At the MACE-MPA-0 (machine-learned potential) level, beta-brass (CuZn) ((111) in-plane biaxial strain of +1%) shows an energy relative to the unstrained cell of 1.981 meV/atom and a mean in-plane stress, positive in tension of 2.395 GPa.
According to EAM (force field), tetragonal TiCoCu2 (P4mm, no. 99) (remark: doubtful: it relaxed to a cell whose proportions differ from the given one's by over 8%) has a volume of 13.2 Å³/atom.
According to PBEsol, Zn2STe (R3m) (-1% uniaxial strain along [0001]) has a longitudinal speed of sound in a polycrystal of 4.365 km/s, a transverse speed of sound in a polycrystal of 2.301 km/s and an elastic Debye temperature of 268.1 K.
According to PET-OMAD-S (machine-learned potential), wurtzite beryllium monoxide has a bulk modulus of 209 GPa. Experimentally, it has a bulk modulus of 222.83 GPa (wurtzite, 298 K, isothermal, Hill average from single-crystal constants, ultrasonic pulse).
At the PBEsol level, auricupride (AuCu3) shows a lattice constant a of 3.709 Å, a density of 12.62 g/cm³, a mean distance to the nearest neighbour of 2.623 Å, a shortest distance from Cu to its first shell of neighbours of 2.623 Å and a longest distance from Cu to its first shell of neighbours of 2.623 Å. When AuCu3 (Pm-3m) is measured, a = 3.749 Å (simple cubic, cP4).
According to r²SCAN, cubic BaCd (Pm-3m, no. 221) has a phonon-limited resistivity at 300 K of 26.1 μΩ cm.
At the PBE+D3 level, rock-salt carborundum (Fm-3m, no. 225) (remark: doubtful: it includes the strain energy of another functional's geometry) shows an energy relative to the wurtzite structure of 717.9 meV/atom.
According to PBEsol, w-boron nitride ((10-10) in-plane biaxial strain of -3.6%) has a calculated band gap of 4.82 eV. Measurements on unstrained BN (h-BN, P63/mmc) find a band gap of 6.1 eV.
At the r²SCAN level, trigonal AgCuAl2 (P3m1, no. 156) shows a bulk modulus of 108 GPa.
According to PBEsol, tetragonal Mg3STe2 (I-4m2, no. 119) has a volume of 29.3 Å³/atom.
According to r²SCAN, AlB2-type niobium diboride (P6/mmm, no. 191) (+1% [0001] uniaxial strain, lateral dimensions fixed) has a density of states within about 0.2 eV of the Fermi level of 0.334 states/eV per atom, a mean Fermi velocity of 8.472 10⁵ m/s, a Drude plasma energy (mean over directions) of 8.655 eV, a Drude plasma energy (in the basal plane) of 8.575 eV, a Drude plasma energy (along c) of 8.812 eV and a resistivity times mean free path, ρλ (mean over directions) of 5.997 10⁻¹⁶ Ω m².
According to PBEsol, RuNi (R-3m) has a volume of 12.0 Å³/atom.
According to PBEsol, Mg4Ag4SbAs3 (P-43m) (remark: doubtful: the cell and its end members may not have kept one structure) has an energy of mixing from MgAgSb and MgAgAs in the F-43m structure of 9.420 meV/atom.
According to r²SCAN, VMoC (I-4m2) (remark: without LO-TO splitting) has a top optical phonon of 783 cm-1.
At the PET-MAD-S 1.6 (machine-learned potential) level, tetragonal In2AlAs2Sb (I-4m2, no. 119) shows a shear modulus (Hill average) of 27.58 GPa, a Young's modulus (Hill average) of 71.14 GPa, an elastic constant C11 of 97.66 GPa, an elastic constant C12 of 28.34 GPa, an elastic constant C13 of 43.71 GPa and an elastic constant C33 of 80.79 GPa.
At the PBEsol level, trigonal SrGaSiH (P3m1, no. 156) ((0001) in-plane biaxial strain of -2%) shows a mean electron mass of 0.31 m_e.
At the GW (G0W0@LDA) level, rock-salt strontium monosulfide shows a calculated band gap of 4.11 eV. Experimentally, it has a band gap of 4.1 eV (298 K).
According to rev-vdW-DF2, rhombohedral Ge2STe (R3m, no. 160) has a hole mass (harmonic mean over directions) of 0.223 m_e, a shear modulus (Hill average) of 24.82 GPa, a Young's modulus (Hill average) of 61.55 GPa, an elastic constant C11 of 100.1 GPa and an elastic constant C12 of 27.41 GPa.
According to PBEsol, CsCl-type LuMg has a bulk modulus of 47 GPa.
According to PBEsol, cubic barium difluoride (Fm-3m, no. 225) (under an applied pressure of 7.5 GPa) has a volume of 17.7 Å³/atom. Experimentally, BaF2 (Fm-3m) at ambient pressure has a volume of 19.86 Å³/atom (diffraction).
According to LDA, Ga3AlP4 (P-43m) has a volume of 20.1 Å³/atom.
According to HSE06, alpha-AlF3 (R-3c) has a calculated band gap of 10.21 eV. Experimentally, it has a band gap of 11.0 eV (approximate value).
At the revPBE level, tetragonal IrPd (P4/mmm, no. 123) shows a density of states within about 0.4 eV of the Fermi level of 1.396 states/eV per atom and an energy of mixing from Pd and Ir in the Fm-3m structure of 198.9 meV/atom.
According to PET-OMAD-S (machine-learned potential), ε-hafnium(II) hydride (I4/mmm, no. 139) has a volume of 8.5 Å³/atom. Experiment gives it a volume of 8.79 Å³/atom (diffraction).
At the PBEsol level, rhombohedral ScIn2GaN4 (R-3m, no. 166) shows a lattice constant a of 3.193 Å, a lattice constant c of 30.99 Å, a density of 7.289 g/cm³ and a mean distance to the nearest neighbour of 2.225 Å.
According to r²SCAN, tetragonal ZrWN (P4/nmm, no. 129) has a volume of 14.5 Å³/atom.
At the PBE0@PBE level, tetragonal ZrHfO4 (I41/a, no. 88) shows a calculated band gap of 6.99 eV.
At the PBEsol+D3 level, tetragonal magnesium difluoride (-1% axial strain in the [001] direction) shows a hole mass (harmonic mean over directions) of 2.977 m_e, an energy relative to the unstrained cell of 0.470 meV/atom and a uniaxial stress, positive in tension of -1.377 GPa.
According to PBEsol, cubic WSi2Ru (Fm-3m, no. 225) has an elastic constant C44 of 57.09 GPa, a Poisson's ratio (Hill average) of 0.373, a longitudinal speed of sound in a polycrystal of 5.686 km/s, a transverse speed of sound in a polycrystal of 2.556 km/s and an elastic Debye temperature of 363.6 K.
According to EAM (force field), ω-Zr (P6/mmm) has a volume of 23.4 Å³/atom. Experiment gives Zr (Im-3m) a volume of 23.72 Å³/atom (diffraction).
According to PBE, B1 lithium fluoride ((111) in-plane biaxial strain of +0.5%) has an energy relative to the unstrained cell of 0.234 meV/atom and a mean in-plane stress, positive in tension of 0.867 GPa.
According to LDA, cubic WSi (Pm-3m, no. 221) (remark: without LO-TO splitting) has a top optical phonon of 284 cm-1.